{"compound": "alpha-germanium(II) selenide", "system": "2D slab, 2 ML", "method": "PBE0@PBE", "calculated lowest direct band-gap energy E_dir [eV]": 2.081, "measured": "GeSe (Pnma): smallest direct gap = 1.52 eV (nanostructure, 4 layers, diffuse reflectance)"}